Calculated properties

TiCu2Al (P6_3/mmc, hexagonal) | DFT (PBEsol) | volume per atom 13.7 Å³ per atom; vs experiment: TiCu2Al (Fm-3m): volume 13.66 Å³/atom (diffraction)
HgB2SnO6 (R-3, rhombohedral) | DFT (PBEsol) | ε(0) 11.6
CdZn5S6 (Cm, monoclinic), point defect V_Zn[0] (site 4 of 5), 24-atom host supercell | PBEsol+D3(BJ) (remark: doubtful: the moment doesn't fit the electron count, so bands are partly filled on this k-mesh) | total magnetic moment per cell 1.358 μ_B | maximum atom-resolved spin moment 0.182 μ_B
GaAl5P5As (Pm, monoclinic), point defect Li_i[0], 24-atom host supercell | DFT-LDA | computed max. energy gap near EF 1.279 eV | computed energy separation between the highest filled and lowest empty states 0.000 eV
La5AgIn4 (P4/mmm), (101) surface, 10.9 Å film | HSE12 | density of states within about 0.2 eV of the Fermi energy 0.753 states/eV per atom
Ca2SF2 (P-3m1, trigonal), (11-20) surface, 9.7 Å thick film | hybrid DFT (HSE06) | surface energy γ 0.73 J/m²
HfIrGe (P6_3mc, hexagonal), (11-20) surface, 10.6 Å thick film | hybrid DFT (HSE06) (remark: doubtful: the cells may differ in a second way, such as a distortion that only some of them made, so their differences needn't come from the stated change) | vacuum work function 4.37 eV
NbAgIn2 (P4/mmm), neutral Nb interstitial, 32-atom cell, from the pure elements | DFT (r2SCAN) | defect formation enthalpy ΔHf 4.48 eV
niobium hemicarbide (Nb2C) (Pnma, orthorhombic), vanadium on the Nb site (site 2 of 2), 1 out of 16 | r²SCAN+SOC | density of states within about 0.4 eV of the Fermi energy 0.390 states/eV per atom
SnGe5 (P3m1, trigonal), point defect Ge_Sn[0] (site 1 of 2), 48-atom supercell, Sn-rich conditions | hybrid DFT (HSE06) (remark: doubtful: it includes the strain energy of another functional's geometry) | defect formation enthalpy ΔHf -0.26 eV
CrPd14Te (P4/mmm, tetragonal), point defect Te_Pd[0] (site 3 of 5), 32-atom host supercell | DFT (PBEsol) (remark: doubtful) | total magnetic moment per cell 5.654 μ_B
Cd4HgS4Se (Imm2), (010) surface, 6.3 Å film | HISS | computed band gap Eg 2.47 eV
HfZrVS6 (R3, rhombohedral), point defect v_V[0], 36-atom host supercell | HISS | total magnetic moment per cell 1 μ_B | maximum atom-resolved spin moment 0.509 μ_B
RhPt2Zn (Cmmm), neutral Zn-on-Pt antisite, 32-atom cell, from the pure elements | DFT (r2SCAN) | defect formation enthalpy ΔHf -0.12 eV
TiFePt2 (I4/mmm, tetragonal) | EAM (force field) | min. optical phonon freq. at Γ (imag. as negative) 107.8 cm-1
fergusonite LaNbO4 (C2/c), In substituting for Nb, 1 in 4 | r²SCAN50 | computed energy separation between the highest filled and lowest empty states 6.174 eV | total magnetic moment per cell 2 μ_B | maximum atom-resolved spin moment 0.886 μ_B
Sr2CoTaO6 (Fm-3m) | HSEsol | computed max. energy gap near EF 3.865 eV | computed energy separation between the highest filled and lowest empty states 3.865 eV
Au4GeSb3 (Pm-3m, cubic), point defect V_Au[0] (next to 6 Sb), 32-atom host supercell | DFT (r2SCAN) | average outward displacement of the defect's nearest neighbors 0.126 Å | largest atomic shift in the host crystal 0.126 Å
Y3LuSi4 (Cm) | BLYP (remark: doubtful: it includes the strain energy of another functional's geometry) | formation energy per atom -0.70 eV per atom
PtBi2Se (R-3m), (11-20) surface, 7.9 Å film | HISS | density of states within about 0.2 eV of the Fermi energy 0.442 states/eV per atom
KNa2VO4, (100)-oriented film, ~14 Å thick, indexed on the ordered crystal's axes, outermost O replaced by Se | DFT (r2SCAN) | E_vac − E_VBM 6.40 eV
PdBiAs (P2_13, cubic), (0 0 1) surface, 6.3 Å thick film | SCAN+rVV10 (remark: doubtful) | density of states within about 0.2 eV of the Fermi energy 0.423 states/eV per atom
GaAlNP (Pmn21), neutral Al interstitial, 32-atom cell, from the pure elements | DFT (PBEsol) | defect formation enthalpy ΔHf 2.35 eV
HfPtSe2Te2 (P-3m1), I substituting for Te, 1 in 8 | vdW-DF2 | density of states within about 0.4 eV of the Fermi energy 0.330 states/eV per atom